| compound | symmetry | system | method | remark | result | experimental value |
|---|---|---|---|---|---|---|
| CuRh2Se4 | I41/amd | neutral Cu vacancy, 28-atom supercell, elemental reference states | SevenNet-0 (machine-learned potential) | - | energy of formation 0.34 eV | - |
| half-Heusler TiPtGe(110) | F-43m | 4.2 Å slab | DFT (LDA) | doubtful: it includes the strain energy of another functional's geometry | surface energy γ 2.11 J/m^2 | - |
| Sn2SSe | Pmc21 | nanosheet, layer count 1 | DFT-r2SCAN | - | IP 4.62 eV | - |
| MgZnO2(11-20) | P3m1 | 9.9 Å slab | DFT (LDA) | - | IP 5.97 eV | - |
| GeSiCSn | R3m | (11-20) surface, 11.2 Å film | DFT-PBEsol | - | E_vac − E_F 4.43 eV | - |
| ZrSe3 | P21/m | neutral Zr vacancy, 32-site supercell | PBE+D3(BJ) | - | electronic DOS in a window of about ±0.4 eV centered on the Fermi energy 0.329 states/eV per atom | - |
| TiAl2 | - | (010)-oriented film, around 12 Å in thickness | DFT-PBEsol | - | lattice parameter along the a axis 3.903 Å; b-axis lattice constant 3.975 Å; average nearest-neighbor distance 2.708 Å; vertical distance between the top and bottom atoms 10.26 Å | - |
| NbSiC2 | P3m1 | neutral Nb vacancy (site 1 of 3), 48-atom cell | DFT (LDA) | - | electronic DOS in a window of about ±0.4 eV centered on the Fermi energy 0.366 states/eV per atom | - |
| SiGe(010) | Cm | 7.9 Å thick hydrogen-passivated film | DFT-PBE | - | IP 4.59 eV | - |
| NiW(110) | P4/mmm | 7.5 Å slab | DFT-r2SCAN | - | E_vac − E_F 4.41 eV | - |
| paraguanajuatite (Bi2Se3) | - | nanosheet, layer count 1 | DFT (LDA) | - | IP 5.95 eV | - |
| TiNbRu2 | P4/mmm | - | PET-OMat-S (machine-learned potential) | - | average volume per atom 15.3 A^3/atom | - |
| rock-salt NaF | Fm-3m | - | r2SCAN+D3(BJ) | - | v_L (polycrystal) 6.037 km s⁻¹; polycrystalline transverse sound velocity 3.555 km s⁻¹; θ_D from the mean sound velocity 512.3 K | longitudinal speed of sound = 5.67 km/s (298 K), transverse speed of sound = 3.33 km/s (cubic, single crystal, 298 K), Debye temperature = 492 K (cubic, single crystal) |
| Fe2CoPd | P4/mmm | - | DFT-PBE | - | average volume per atom 12.8 A^3/atom | - |
| Ag2CuAl2 | - | (001)-oriented film, ~9 Å slab cut parallel to {110} of the tetragonal parent structure, with Au occupying the outermost Ag sites | DFT-PBEsol | - | E_vac − E_F 4.56 eV | - |
| Ga3AlP4 | I-42m | - | DFT-PBEsol | - | mass per unit volume 3.704 g/cm³; average nearest-neighbor distance 2.357 Å; lattice parameter along the a axis 5.445 Å; c 21.77 Å; average distance between Ga and its 4 nearest neighbours 2.357 Å | - |
| Mo | - | (110) film, about 9 Å thick | DFT (LDA) | - | electronic DOS in a window of about ±0.2 eV centered on the Fermi energy 0.948 states/eV per atom | - |
| ReSTe | R3m | - | r2SCAN+rVV10+SOC | - | average volume per atom 21.1 A^3/atom | ReSTe (F-43m): volume = 21.19 Å³/atom (diffraction) |
| MoSi2-type Hf2Cu | I4/mmm | (110) surface, 11.0 Å film | DFT-PBEsol | doubtful: it includes the strain energy of another functional's geometry | surface energy γ 2.11 J/m^2 | - |
| α-Ga2O3 | R-3c | - | SCAN | - | calculated VBM–CBM gap 3.35 eV | band gap = 5.1 eV (α, corundum) |
| HfPtSi2(010) | Pmc21 | 6.8 Å slab | DFT (LDA) | - | electronic DOS in a window of about ±0.2 eV centered on the Fermi energy 0.651 states/eV per atom | - |
| PbNiI4 | C2/m | - | rev-vdW-DF2 | - | largest atomic spin magnetic moment 1.238 μ_B | - |
| Mg2ZnO3(001) | Immm | 13.6 Å slab | DFT-PBE | - | E_vac − E_CBM 2.96 eV | - |
| GaAl5P6 | P3m1 | neutral Al vacancy (site 5 of 5), 36-site supercell | DFT-PBE | doubtful: the moment doesn't fit the electron count, so bands are partly filled on this k-mesh | total spin magnetic moment of the cell 0.750 μ_B; largest atomic spin magnetic moment 0.180 μ_B | - |
| Si3GeSn2 | P3m1 | - | revTPSS | - | enthalpy of formation 0.12 eV/atom | - |
| shandite-type Ni3Sn2S2 | - | Se at the S position, substituted fraction x = 1/8 | PET-OMat-S (machine-learned potential) | - | ΔE_sub 0.33 eV | - |
| SnGe4SiN8 | C2/m | Ga at the Ge position (4-fold site), substituted fraction x = 1/8 | DFT-PBE | - | total spin magnetic moment of the cell 0.937 μ_B; largest atomic spin magnetic moment 0.149 μ_B | - |
| PtNi2 | P-3m1 | Ag at the Ni position, biaxial ε_∥ = -3% in (0001) ({111} in cubic indices), 25% Ag | DFT-PBEsol | - | lattice parameter along the a axis 2.550 Å; c 6.613 Å; average distance from the impurity site to the 12 nearest atoms 2.679 Å; relative variation of the volume per atom 5.112 % | - |
| NiFe(10-10) | R-3m | 4.3 Å slab | DFT (LDA) | - | electronic DOS in a window of about ±0.2 eV centered on the Fermi energy 1.142 states/eV per atom; spin polarization P close to the Fermi level -70.25 %; largest atomic spin magnetic moment 2.937 μ_B | - |
| W3Ge2Si4 | C2/m | (010) surface, 6.9 Å film | DFT-r2SCAN | - | electronic DOS in a window of about ±0.2 eV centered on the Fermi energy 0.615 states/eV per atom | - |
| rock-salt RbI | - | Te at the I position, substituted fraction x = 1/16 | PBE+D3(BJ) | - | calculated widest band gap in the vicinity of the Fermi level 2.940 eV; calculated electronic gap between occupied and empty levels 0.000 eV | undoped RbI (rocksalt, Fm-3m): band gap = 6.1 eV |
| Pt3Au2Ag(010) | Amm2 | 5.5 Å slab | BLYP | doubtful: it includes the strain energy of another functional's geometry | surface energy γ 0.83 J/m^2 | - |